First-principles data

According to r2SCAN+rVV10, monoclinic Hf2TiS6 (C2/m, No. 12) has a volume of 21.4 Å³/atom.
At the SevenNet-0 (machine-learned potential) level, InSnF5 (Immm) (-0.75% biaxial strain in the (001) plane) shows a volume of 20.7 Å³/atom.
According to r2SCAN meta-GGA, tetragonal Ba2SrSnO (P4/mmm, No. 123) has a volume of 31.0 Å³/atom.
At the DFT-LDA level, tetragonal AlB2N3 (I-4m2, No. 119) shows a volume of 7.1 Å³/atom.
According to HSE03, FrPtF6 (R-3m) (+2% biaxial strain in the (0001) plane) (remark: doubtful: the cell isn't fully relaxed) has a volume of 21.1 Å³/atom.
According to rVV10, rhombohedral Y2SSe2 (R-3m, No. 166) has a volume of 27.5 Å³/atom.
According to DFT (PBEsol), trigonal MgHgZn2Te4 (P3m1, No. 156) (-3% (0001) biaxial strain) has a volume of 29.6 Å³/atom.
According to r2SCAN meta-GGA, orthorhombic barium metaantimonate (Pbam, No. 55) has a volume of 13.7 Å³/atom. When BaSb2O6 (P-31m) is measured, the volume is 15.59 Å³/atom (294 K, diffraction).
At the Stillinger-Weber (force field) level, Cd2Zn5S4Se3 (R3m) shows a volume of 22.4 Å³/atom.
According to DFT (PBEsol), chalcopyrite zinc tin diphosphide (I-42d, No. 122) (+3% strain applied along the [110] axis) has a volume of 22.6 Å³/atom.
At the HSE06+D3(BJ) level, monoclinic ZrTiS4Br4 (C2, No. 5) shows a volume of 24.0 Å³/atom.
According to rMS-RPBEl, hexagonal Ir2Si (P-62m, No. 189) has a volume of 13.8 Å³/atom.
According to r2SCAN+SOC, Co6Zn3Si2Ge (Cmmm) (+2% biaxial strain in the (001) plane) has a volume of 11.2 Å³/atom.
According to TM, tetragonal NbMoPd (P4/nmm, No. 129) (+2% (001) biaxial strain) has a volume of 16.4 Å³/atom.
According to r2SCAN meta-GGA, cubic Cs2RbWBr6 (Fm-3m, No. 225) has a volume of 38.2 Å³/atom.
At the r2SCAN+rVV10 level, 2H-molybdenum(IV) telluride (P6_3/mmc, No. 194) shows a volume of 25.7 Å³/atom. Measurements on MoTe2 (P63/mmc) find a volume of 24.96 Å³/atom (diffraction).
According to HSE06 hybrid DFT, tetragonal BaPtSnSi2 (I4mm, No. 107) has a volume of 22.0 Å³/atom.
At the DFT (PBEsol) level, orthorhombic barium zinc oxide (Cmcm, No. 63) (+2% (010) biaxial strain) shows a volume of 15.6 Å³/atom. Measurements on unstrained BaZnO2 (P3121) find a volume of 17.00 Å³/atom (diffraction).
At the r2SCAN meta-GGA level, monoclinic InAg4Sn (C2/m, No. 12) shows a volume of 19.5 Å³/atom.
According to rSCAN, LiZnP (F-43m) has a volume of 15.5 Å³/atom. In experiments on it, the volume is 16.08 Å³/atom (diffraction).
At the vdW-DF3-opt1 level, orthorhombic ordered Sn0.25Si0.75 (Imm2, No. 44) shows a volume of 23.4 Å³/atom.
According to DFT (PBEsol), Mg2C3 (Pnnm) has a volume of 12.5 Å³/atom.
According to DFT (PBEsol), rhombohedral MgSn3S2Se2 (R-3m, No. 166) has a volume of 23.6 Å³/atom.
At the PET-OMAD-S (machine-learned potential) level, Cu2ZnSnSe4 (I-42m) (+2% biaxial strain in the (110) plane) shows a volume of 23.2 Å³/atom. In experiments on unstrained Cu2ZnSnSe4 (I-42m), the volume is 22.93 Å³/atom (diffraction).